First-principles data

When trigonal BaSr$_2$Bi$_2$ (P$\bar{3}$m1, no. 164) is calculated with HSE06, the theoretical bandgap energy is 0.90 eV.

When cubic TiAl$_3$ is calculated with HSE12s, the theoretical bandgap energy is 0.00 eV. In experiments on TiAl3 (phase not stated), the band gap is 0 eV (metallic, no gap).

When monoclinic Cs$_2$Li$_2$ThO$_4$ (C2/m, no. 12) is calculated with LDA, the theoretical bandgap energy is 3.40 eV.

We ran HISS on tetragonal Zn$_4$CuSi (P4/mmm, no. 123) and found that its theoretical bandgap energy is 0.00 eV.

We ran HSE06 on Mn3Rh (Pm-3m) (+2.25% biaxial strain in the (001) plane, other dimensions held) and found that its theoretical bandgap energy is 0.00 eV.

When cubic MnGa$_4$ (Im$\bar{3}$m, no. 229) (biaxial ε$_∥$ = -1%, (111) plane) is calculated with rMS-RPBEl, the theoretical bandgap energy is 0.00 eV. Measurements on unstrained MnGa4 (Im-3m) find a band gap of 0 eV (a metal, no gap).

When rhombohedral Ta$_2$V$_3$Fe (R$\bar{3}$m, no. 166) is calculated with HSE12s, the theoretical bandgap energy is 0.00 eV.

We ran r2SCAN on Mg3Zn2Se2Te3 (R3m) and found that its theoretical bandgap energy is 1.40 eV.

When tetragonal Ti$_3$MoRh$_2$ (P4/mmm, no. 123) is calculated with WC, the theoretical bandgap energy is 0.00 eV.

When rhombohedral Zr$_3$N$_2$ (R$\bar{3}$m, no. 166) (under 4.5 GPa) is calculated with r²SCAN+SOC, the theoretical bandgap energy is 0.00 eV.

When orthorhombic AlNbO$_4$ (P2$_1$2$_1$2, no. 18) is calculated with evGW0@r²SCAN, the theoretical bandgap energy is 4.10 eV.

We ran r2SCAN on tetragonal PbTiO$_3$ (shear strain of +1.5% between the [110] and [001] directions) and found that its theoretical bandgap energy is 2.15 eV.

We ran DD-RSH-CAM on K5AgO2S (P4/mmm) and found that its theoretical bandgap energy is 4.63 eV.

We ran PBEsol on LuInSe2 (R3m) (+0.5% biaxial strain in the (0001) plane) and found that its theoretical bandgap energy is 0.21 eV.

We ran HSE06 on triclinic LiCaBO$_3$ (P$\bar{1}$, no. 2) and found that its theoretical bandgap energy is 6.49 eV.

When monoclinic PbZn3TeSSe2 (Cm) is calculated with MS2, the theoretical bandgap energy is 1.28 eV.

When trigonal ordered Mg$_{0.5}$Hg$_{0.5}$Te (P3m1, no. 156) is calculated with r²SCAN+SOC, the theoretical bandgap energy is 0.39 eV.

We ran LDA on cubic Cr$_2$MoFe (Fm$\bar{3}$m, no. 225) (remark: not the ground state) and found that its theoretical bandgap energy is 0.00 eV.

We ran PBEsol on orthorhombic Ga$_3$NP$_2$ (Imm2, no. 44) (at the lattice parameters of Al$_3$NP$_2$) and found that its theoretical bandgap energy is 0.32 eV.

When tetragonal ordered Hf$_{0.5}$Zr$_{0.5}$O$_2$ (P$\bar{4}$m2, no. 115) is calculated with LDA, the theoretical bandgap energy is 4.18 eV.

We ran r2SCAN on orthorhombic Ba$_3$SiO (Imma, no. 74) and found that its theoretical bandgap energy is 0.23 eV. Measurements on Ba3SiO (orthorhombic inverse perovskite, Pnma) find a band gap of 0.62 eV (ceramic, 300 K, diffuse reflectance).

We ran HSE12s on 3R-NbSe$_2$ (uniaxial [11$\bar{2}$0] strain of -1.5%, laterally clamped) and found that its theoretical bandgap energy is 0.00 eV. Measurements on unstrained NbSe2 (2H, P63/mmc) find a band gap of 0 eV (a metal, no gap).

When monoclinic MgP$_4$ (P2$_1$/c, no. 14) (under 7.5 GPa) is calculated with revTPSS, the theoretical bandgap energy is 0.31 eV.

We ran HSE06 on rhombohedral TlScF$_6$ (R$\bar{3}$, no. 148) and found that its theoretical bandgap energy is 6.10 eV.